GaAl2BSb4 (#156) by SevenNet-0 (machine-learned potential) (remark: without LO-TO splitting) => highest Γ-point phonon frequency 464 cm⁻¹
GaP by RPBE+D3 (remark: without LO-TO splitting) => highest Γ-point phonon frequency 348 cm⁻¹; vs lab value: highest zone-centre phonon 367 cm⁻¹ (zinc blende, Raman spectroscopy)
MoOs2Al (#225) by r2SCAN+rVV10 (remark: without LO-TO splitting) => highest Γ-point phonon frequency 325 cm⁻¹
TaCu (#187) by MACE-MPA-0 (machine-learned potential) (remark: without LO-TO splitting) => highest Γ-point phonon frequency 163 cm⁻¹
WNb (#221), external pressure of 4 GPa by DFT-LDA (remark: without LO-TO splitting) => highest Γ-point phonon frequency 244 cm⁻¹
TaW4Mo3 (Cmmm) by EAM (force field) (remark: without LO-TO splitting) => highest Γ-point phonon frequency 256 cm⁻¹
AgAsBr4 (#12) by vdW-DF-cx (remark: without LO-TO splitting) => highest Γ-point phonon frequency 222 cm⁻¹
MoMnNi2 (P4/mmm) by SevenNet-0 (machine-learned potential) (remark: not the ground state; doubtful: it relaxed to a cell whose proportions differ from the given one's by over 8%; without LO-TO splitting) => highest Γ-point phonon frequency 229 cm⁻¹
Au2Ni3In2 (Cm) by MACE-MPA-0 (machine-learned potential) (remark: without LO-TO splitting) => highest Γ-point phonon frequency 200 cm⁻¹
Sc2GeSiO7 (#8) by SevenNet-0+D3(BJ) (machine-learned potential) (remark: without LO-TO splitting) => highest Γ-point phonon frequency 1054 cm⁻¹
TiMoN2 (#156) by PET-OMat-S (machine-learned potential) (remark: without LO-TO splitting) => highest Γ-point phonon frequency 615 cm⁻¹
CaFBr (P4/nmm), on the lattice of CaFCl by DFT (PBEsol) (remark: without LO-TO splitting) => highest Γ-point phonon frequency 352 cm⁻¹
Sn3N4 (#220) by PET-OMat-S (machine-learned potential) (remark: without LO-TO splitting) => highest Γ-point phonon frequency 681 cm⁻¹
CsCl-type RuGa by DFT-LDA (remark: without LO-TO splitting) => highest Γ-point phonon frequency 226 cm⁻¹
SiO2 (#182), external pressure of 8 GPa by DFT (PBE) (remark: without LO-TO splitting) => highest Γ-point phonon frequency 1313 cm⁻¹; vs lab value: SiO2 (rutile (stishovite), P42/mnm) at ambient pressure: highest zone-centre phonon 967 cm⁻¹ (Raman scattering)
Ga3NPAs (P3m1) by PET-MAD-S 1.6 (machine-learned potential) (remark: without LO-TO splitting) => highest Γ-point phonon frequency 588 cm⁻¹
K4CdP2 (#166), uniaxial [11-20] strain of +0.8% by DFT (PBEsol) (remark: without LO-TO splitting) => highest Γ-point phonon frequency 345 cm⁻¹; vs lab value: unstrained K4CdP2 (R-3m): highest zone-centre phonon 355 cm⁻¹ (powder, far-infrared absorption)
TiSiC2 (#186) by PET-OMAD-S (machine-learned potential) (remark: without LO-TO splitting) => highest Γ-point phonon frequency 784 cm⁻¹
B2 YCu by SevenNet-0 (machine-learned potential) (remark: without LO-TO splitting) => highest Γ-point phonon frequency 100 cm⁻¹
delafossite CuInO2 (R-3m) by DFT-LDA (remark: without LO-TO splitting) => highest Γ-point phonon frequency 678 cm⁻¹; vs lab value: highest zone-centre phonon 678 cm⁻¹ (3-layer polytype, powder, Raman)
Cs2LiIrC6N6 (Fm-3m), +1.2% biaxial strain in the (001) plane by DFT (PBEsol) (remark: without LO-TO splitting) => highest Γ-point phonon frequency 2219 cm⁻¹
AuGaNI (#160) by PET-OMAD-S (machine-learned potential) (remark: without LO-TO splitting) => highest Γ-point phonon frequency 758 cm⁻¹
YTaO4 (#115), in the unit cell of InTaO4 by DFT (PBEsol) (remark: without LO-TO splitting) => highest Γ-point phonon frequency 660 cm⁻¹; vs lab value: unstrained YTaO4 (C2/c): highest zone-centre phonon 825 cm⁻¹ (powder, Raman at room temperature)
InTaO4 (#65), -2% (100) biaxial strain by DFT (PBE) (remark: without LO-TO splitting) => highest Γ-point phonon frequency 793 cm⁻¹; vs lab value: unstrained InTaO4 (P2/c): highest zone-centre phonon 829 cm⁻¹ (powder, Raman scattering)